Computed values

GGA-PBEsol predicts that MnFeCo2 [P4mm] (uniaxial ε_[100] = +1%, ε_⊥ = 0) (remark: doubtful) has a net magnetic moment μ of 0.71 μ_B/atom.
GGA-PBE gives Pt2Si [I4/mmm] an average volume per atom of 15.8 Å³ per atom. When Pt2Si (I4/mmm) is measured, the volume is 15.49 Å³/atom (diffraction).
rigid-ion Morse (force field) gives ilmenite MgTiO3 an average volume per atom of 10.6 Å³ per atom. Experiment gives it a volume of 10.25 Å³/atom (diffraction).
PBE0@PBE gives SrMg2P2 [P-3m1] a calculated minimum direct energy gap of 3.595 eV.
PET-OMAD-S (machine-learned potential) gives Mg2Cd4Se3Te3 [P3m1] (remark: without LO-TO splitting) a highest Γ-point phonon frequency of 283 1/cm.
SevenNet-l3i5+D3(BJ) (machine-learned potential) gives Hf2N2O [C2/c] an average volume per atom of 12.4 Å³ per atom.
GGA-PBE predicts that Ti2YAl3O9 [Cmmm] has a net magnetic moment μ of 0.13 μ_B/atom.
rev-vdW-DF2 gives BP [P63/mmc] an average volume per atom of 15.8 Å³ per atom. As measured, BP (F-43m) has a volume of 11.68 Å³/atom (diffraction).
MS2 gives wurtzite MgTe [P63mc] a B_0 of 38 GPa.
DFT-LDA gives V5B2Si T2 phase an average volume per atom of 10.7 Å³ per atom. In experiments on it, the volume is 11.38 Å³/atom (diffraction).
SevenNet-0 (machine-learned potential) gives Mg4CuS5 [I4/mmm] a G_Hill of 33.36 GPa, a Young's modulus (Voigt–Reuss–Hill average) of 86.22 GPa, a C11 of 115.9 GPa, a C12 of 41.55 GPa, a C13 of 48.79 GPa and a C33 of 113.0 GPa.
GGA-PBEsol predicts that a sheet of BiSb5Se2Te7 has an electron effective mass of 0.11 m0.
r²SCAN gives PbSrHf2O6 [Fm-3m] a calculated minimum direct energy gap of 3.720 eV.
PET-OMAD-S (machine-learned potential) gives Ba2PbSnO6 [P4/mmm] (+1% axial strain in the [110] direction) an E_strained − E_unstrained of 0.980 meV atom⁻¹ and a stress along the uniaxial loading direction (positive for tension) of 2.069 GPa.
GGA-PBE gives CoNi3Si8 [R-3m] (under biaxial strain of +1% in the (0001) plane, other dimensions fixed) an average nearest-neighbor distance of 2.335 Å, a shortest bond length from Si to its first coordination sphere of 2.294 Å and a longest Si–X distance (X = first-shell neighbor) of 2.726 Å.
GGA-PBEsol predicts that TiTa3Mo4 [Cmm2] (under biaxial strain of +1% in the (010) plane, other dimensions fixed) has a calculated E_g of 0.00 eV.
PET-OMat-S (machine-learned potential) gives AlMoN2 [P63/mmc] a C11 of 512.9 GPa, a C12 of 124.3 GPa, a C13 of 127.3 GPa, a C33 of 765.5 GPa and a C44 of -8.67 GPa.
GGA-PBEsol predicts that FeZrO3 [R-3] (remark: not the ground state; doubtful: the gap is so narrow that the bands may be crossed or inverted) has a calculated E_g of 0.12 eV.
GGA-PBEsol predicts that AuInO2 [R-3m] has a θ_D from elastic constants of 257.3 K.
GGA-PBEsol predicts that CuCrS2 [R3m] (-2% (0001) biaxial strain) has a net magnetic moment μ of 0.75 μ_B/atom.
GGA-PBE gives LiBiTi2O6 [R3] (under biaxial strain of +3% in the (0001) plane, other dimensions fixed) an electron effective mass of 0.95 m0.
r²SCAN gives a sheet of InGaSSe (uniaxial strain of +2% parallel to the shortest primitive vector) a VBM depth below vacuum of 6.28 eV.
r²SCAN predicts that MnN [P63/mmc] (remark: not the ground state) has a calculated E_g of 0.00 eV.
DFT-LDA gives AlN [P63/mmc] (remark: doubtful: it relaxed to a cell whose proportions differ from the given one's by over 8%; without LO-TO splitting) a highest Γ-point phonon frequency of 896 1/cm. In experiments on AlN (F-43m), the highest zone-centre phonon is 646 cm⁻¹ (film, infrared spectroscopic ellipsometry).